Computed values

Crystal & Space group & System & measured & Theory & Remark & ε_s \\
\hline
MgBe2P2 & P-3m1, No. 164 & -0.8% strain applied along the [11-20] axis & - & DFT-LDA & - & 16.5 \\
MgO & Fm-3m & - & static permittivity = 9.65 (periclase, at 1 MHz) & DFT-LDA & - & 9.3 \\
strontiofluorite (SrF2) & - & +1% (110) biaxial strain & unstrained SrF2 (Fm-3m): static permittivity = 6.6 & DFT (PBE) & - & 8.1 \\
Ca2TiSnO6 & I4/m, No. 87 & - & - & DFT (PBEsol) & - & 52.6 \\
cristobalite-like BAsO4 & - & - & - & DFT (PBE) & - & 5.8 \\
BaZnF4 & Cmc21 & +1% uniaxial strain along [100] & - & r2SCAN meta-GGA & - & 12.5 \\
YAlN2 & R-3m & - & - & DFT (PBE) & - & 36.9 \\
SnSiO4 & Cmmm, No. 65 & - & - & DFT-LDA & - & 12.2 \\
Ge2SiN4 & Cc, No. 9 & -3% strain applied along the [010] axis & - & r2SCAN meta-GGA & - & 10.3 \\
Al2PAs & P3m1, No. 156 & - & - & r2SCAN meta-GGA & - & 9.9 \\
Al3PAsSb & P3m1 & - & - & DFT (PBEsol) & doubtful & 12.1 \\
Cs2FI & R-3m, No. 166 & at 1.5 gigapascals & - & DFT (PBE) & - & 7.2 \\
La2Si2O7 & P21/m, No. 11 & (001)-plane biaxial strain: +1.5%, cell clamped out of plane & - & r2SCAN meta-GGA & - & 11.6 \\
Sr2H2ClBr & P4mm, No. 99 & at 12 gigapascals & - & DFT (PBEsol) & - & 7.2 \\
rutile HfO2 & - & +3.6% (001) biaxial strain & unstrained HfO2 (phase not stated): static permittivity = 25 (bulk value) & DFT (PBE) & doubtful & 41.3 \\
antifluorite K2O & Fm-3m, No. 225 & +1.6% strain applied along the [111] axis & unstrained K2O (Fm-3m): static permittivity = 16 (at 450 MHz) & DFT-LDA & - & 7.9 \\
w-BN & P63mc & +1% uniaxial strain along [11-20] & unstrained BN (cubic): static permittivity = 7.1 (polycrystal, 298 K, hot-pressed compact of crystallites, infrared reflectivity oscillator analysis) & DFT (PBEsol) & - & 6.9 \\
Ba2CaWO6 & I4/m, No. 87 & +2.4% (110) biaxial strain & - & DFT (PBEsol) & - & 31.4 \\
3C-SiC & F-43m, No. 216 & at 12 gigapascals & SiC (3C, F-43m) at ambient pressure: static permittivity = 9.7 (300 K) & DFT (PBEsol) & - & 10.2 \\
alpha-Na2MoO4 & - & - & static permittivity = 4.1 (α, ceramic, at 13.394 GHz, sintered at 660 °C) & DFT (PBEsol) & - & 6.4 \\
cubic ZnS & - & +1% (001) biaxial strain & unstrained ZnS (F-43m): static permittivity = 8.9 (300 K, oscillator fit to infrared reflectivity) & DFT (PBEsol) & - & 9.1 \\
LiInO2 & Cmmm, No. 65 & - & - & DFT (PBE) & - & 7.8 \\
cubic Rb2SiF6 & Fm-3m, No. 225 & -0.5% strain applied along the [001] axis & - & DFT (PBE) & - & 5.8 \\
GaAl2N3 & Immm & -0.8% uniaxial strain along [100] & - & DFT (PBEsol) & - & 24.7 \\
LuOI & P4/nmm & -1% biaxial strain in the (001) plane & - & PBE+D3(BJ) & - & 13.5 \\
InGaAl2N4 & Cm, No. 8 & +1.2% strain applied along the [010] axis & - & DFT (PBEsol) & - & 10.2 \\
MgS2 & P63/mmc & - & - & DFT (PBE) & doubtful & 9.4 \\
Al3PAs2 & P3m1, No. 156 & at 3 gigapascals & - & DFT (PBEsol) & - & 10.9 \\
Cd2SSe & P3m1 & - & - & DFT (PBE) & doubtful & 11.0 \\
AgHF2 & R-3m, No. 166 & - & - & DFT (PBEsol) & - & 6.6 \\
Ga3AlN4 & Amm2, No. 38 & ε = +2% along [010], all other strain components zero & - & DFT (PBEsol) & - & 10.2 \\
AlB2N3 & Cm & +2% uniaxial strain along [001], other dimensions held & - & DFT (PBE) & - & 8.7 \\